Calculated properties

The (110) surface of NaLiSe (space group F-43m) (13.8 Å film) was studied in LDA (remark: doubtful: the cells may differ in a second way, such as a distortion that only some of them made, so their differences needn't come from the stated change), where its calculated energy gap equals 2.27 eV. A sheet of rhombohedral tungsten disulfide (thickness of 3 layers) was studied in LDA, where its calculated energy gap equals 1.18 eV. Measurements on WS2 (R3m) find a band gap of 2.38 eV (nanostructure, 1 layer, 295 K, scanning tunnelling spectroscopy). Within GLLB-SC, ordered Cd0.5Mg0.25Hg0.25S0.5Se0.5 (space group #6) is found to have a calculated energy gap of 1.77 eV. The (0 0 1) surface plane of MgCuAs (space group #129) (18.7 Å slab) was studied in GGA-PBE, where its calculated energy gap equals 0.00 eV. GeSb2Te4 (space group R3m) was studied in HSE, where its calculated energy gap equals 0.38 eV. PtNiSiGe (space group #4) was studied in PW91, where its calculated energy gap equals 0.00 eV. Within PW91, the (100) surface of CoNiGeSi (space group P21) (13.5 Å film) is found to have a calculated energy gap of 0.00 eV. The (1 1 0) surface plane of ordered Cd0.5Hg0.5Te (space group #26) (8.0 Å slab) was studied in HSE, where its calculated energy gap equals 1.69 eV.